DFT results

Ta2O5 (space group Pmmn, No. 59), biaxially strained by -1.5% in the (100) plane / DFT-PBEsol / hole mass (harmonic mean over directions) 2.041 m_e / energy relative to the unstrained cell 9.801 meV/atom / mean in-plane stress, positive in tension -7.552 GPa
O3-NaCoO2 (space group R-3m) / DFT-r2SCAN (remark: doubtful: it includes the strain energy of another functional's geometry) / formation energy -1.63 eV/atom
Ga5AlP5Sb (space group P3m1, No. 156) / PET-OMat-S (machine-learned potential) / lowest optical phonon at the zone centre (negative if imaginary) 39.25 cm⁻¹
CuSn3O4 (space group P4mm, No. 99), biaxially strained by +3% in the (001) plane / DFT-r2SCAN / density of states within about 0.2 eV of the Fermi level 0.220 states/eV per atom
Bi4PO4I (space group C2/m, No. 12), biaxially strained by -2% in the (010) plane / SevenNet-l3i5 (machine-learned potential) / energy relative to the unstrained cell 4.522 meV/atom / mean in-plane stress, positive in tension -1.821 GPa
Ag3PS3 (space group R3c, No. 161) / AM05 / hole mass (harmonic mean over directions) 0.590 m_e
PbSnAs2 (space group R3m, No. 160), under an applied pressure of 2 GPa / DFT (LDA) / calculated band gap 0.00 eV
Li3TaO4 (space group Pmn21), +1% uniaxial strain along [001] / DFT-PBEsol / energy relative to the unstrained cell 0.083 meV/atom / uniaxial stress, positive in tension 0.241 GPa
GeSi3C6 (space group Cm), -2% biaxial strain in the (001) plane / GFN1-xTB (tight binding) (remark: doubtful: it relaxed to a cell whose proportions differ from the given one's by over 8%) / volume 10.3 Å³/atom
Pb7Si (space group P3m1) / DFT-r2SCAN / density of states within about 0.2 eV of the Fermi level 0.306 states/eV per atom
NaLiNb2O6 (space group R3, No. 146), biaxially strained by -1.2% in the (0001) plane / DFT-PBEsol / lattice constant a 5.271 Å / lattice constant c 13.91 Å / density 4.641 g/cm³ / mean distance to the nearest neighbour 1.949 Å / shortest distance from Nb to its first shell of neighbours 1.879 Å / longest distance from Nb to its first shell of neighbours 2.107 Å
Hf4ZrCN4 (space group R3m, No. 160) / DFT-r2SCAN (remark: doubtful: it includes the strain energy of another functional's geometry) / formation energy -1.85 eV/atom
WMoSe4, two-dimensional (2D) nanosheet, biaxial in-plane strain ε = +2% / PET-OMat-S (machine-learned potential) / energy relative to the unstrained cell 9.953 meV/atom / mean in-plane stress, positive in tension 2.433 N/m
paraelectric LiNbO3 (space group R-3c), -1.5% biaxial strain in the (0001) plane / DFT (LDA) / lattice constant a 5.053 Å / lattice constant c 13.72 Å / density 4.854 g/cm³ / mean distance to the nearest neighbour 1.898 Å / shortest distance from O to its first shell of neighbours 1.882 Å / longest distance from O to its first shell of neighbours 1.963 Å [measured: unstrained LiNbO3 (R-3c): a = 5.138, c = 13.499 Å (diffraction); unstrained LiNbO3 (R3c): density = 4.64 g/cm³ (298 K)]
NiAuSn8 (space group C222), +1% biaxial strain in the (001) plane / SevenNet-l3i5 (machine-learned potential) / volume 25.0 Å³/atom
ZrSn3S8 (space group R-3m, No. 166), -0.8% [0001] uniaxial strain / DFT-PBE / electron effective mass 0.48 m_e